First-principles data

O6PbSbV (space group P312, trigonal)
functional: HSE06
calculated smallest direct band-gap energy E_g,dir: 1.61 eV
calculated E_gap with SO coupling: 1.58 eV
calculated lowest direct bandgap including spin-orbit interaction: 1.58 eV

C5H6NO3P (space group Pna2_1, orthorhombic)
functional: HSE06
calculated smallest direct band-gap energy E_g,dir: 4.74 eV
calculated E_gap with SO coupling: 4.71 eV

Cs6Po2Se (space group Immm, orthorhombic)
functional: HSE06
calculated smallest direct band-gap energy E_g,dir: 2.34 eV
calculated E_gap with SO coupling: 1.77 eV
calculated lowest direct bandgap including spin-orbit interaction: 1.85 eV

AlGaMgSe4 (space group I-4, tetragonal)
functional: r2SCAN+rVV10
calculated smallest direct band-gap energy E_g,dir: 2.92 eV

FeS4V2 (space group P1, triclinic)
functional: HSE06
calculated smallest direct band-gap energy E_g,dir: 1.30 eV

Br2FMnRb (space group P4/mmm, tetragonal)
functional: HSE06
calculated smallest direct band-gap energy E_g,dir: 5.08 eV

C16H22N8NiO10 (space group P-1, triclinic)
functional: HSE06
calculated smallest direct band-gap energy E_g,dir: 4.13 eV

antiperovskite AuK3O
functional: HSE06
calculated smallest direct band-gap energy E_g,dir: 1.52 eV
calculated E_gap with SO coupling: 1.38 eV
calculated lowest direct bandgap including spin-orbit interaction: 1.45 eV

FrReCl6 (space group C2/c)
functional: HSE06
calculated smallest direct band-gap energy E_g,dir: 0.94 eV

C2H4N6O (space group Pnn2, orthorhombic)
functional: HSE06
calculated smallest direct band-gap energy E_g,dir: 5.36 eV
calculated E_gap with SO coupling: 4.94 eV

Br6KLiZn2 (space group C2/c, monoclinic)
functional: HSE06
calculated smallest direct band-gap energy E_g,dir: 4.67 eV
calculated E_gap with SO coupling: 4.55 eV
calculated lowest direct bandgap including spin-orbit interaction: 4.55 eV

O3PbTi (space group P2_1/c, monoclinic)
functional: r2SCAN
calculated smallest direct band-gap energy E_g,dir: 2.60 eV
calculated E_gap with SO coupling: 2.35 eV

Fe2O5Sr2 (space group Pbam, orthorhombic)
functional: r2SCAN+U
calculated smallest direct band-gap energy E_g,dir: 2.78 eV
expt.: Fe2O5Sr2 (Ima2): band gap = 2.0 eV (film, optical transmission edge)

ClCu6IrO8 (space group Fm-3m, cubic)
functional: HSE06
calculated smallest direct band-gap energy E_g,dir: 2.46 eV
calculated E_gap with SO coupling: 2.44 eV

Al4BaO8Sr (space group Imm2, orthorhombic)
functional: HSE06
calculated smallest direct band-gap energy E_g,dir: 6.43 eV
calculated E_gap with SO coupling: 6.13 eV

Ag4Bi2O5 (space group Pnna)
functional: GW (G0W0 from r2SCAN)
calculated smallest direct band-gap energy E_g,dir: 2.87 eV
Z factor at the valence band edge: 0.74
quasiparticle weight at the conduction band minimum: 0.78
calculated E_gap with SO coupling: 2.70 eV
calculated lowest direct bandgap including spin-orbit interaction: 2.73 eV

C7H3BrFNO3 (space group P2_1, monoclinic)
functional: r2SCAN+rVV10
calculated smallest direct band-gap energy E_g,dir: 2.51 eV

ClCs2F6Re (space group C2/m, monoclinic)
functional: HSE06
calculated smallest direct band-gap energy E_g,dir: 1.79 eV

C11H10N4O3S2 (space group P-1, triclinic)
functional: HSE06
calculated smallest direct band-gap energy E_g,dir: 3.45 eV
calculated E_gap with SO coupling: 3.45 eV

AuLaTe2 (space group P-42_1m, tetragonal)
functional: r2SCAN+rVV10
calculated smallest direct band-gap energy E_g,dir: 0.63 eV
calculated E_gap with SO coupling: 0.45 eV

K3NO4 (space group Pnma, orthorhombic)
functional: r2SCAN
calculated smallest direct band-gap energy E_g,dir: 4.47 eV

AcFeN2 (space group P3121)
functional: HSE06
calculated smallest direct band-gap energy E_g,dir: 2.58 eV
calculated E_gap with SO coupling: 2.34 eV

TlHPO3 (space group P21/c)
functional: HSE06
calculated smallest direct band-gap energy E_g,dir: 4.51 eV
calculated E_gap with SO coupling: 4.28 eV
calculated lowest direct bandgap including spin-orbit interaction: 4.30 eV

TlCoCl3 (space group P63/mmc)
functional: HSE06
calculated smallest direct band-gap energy E_g,dir: 4.24 eV
calculated E_gap with SO coupling: 4.21 eV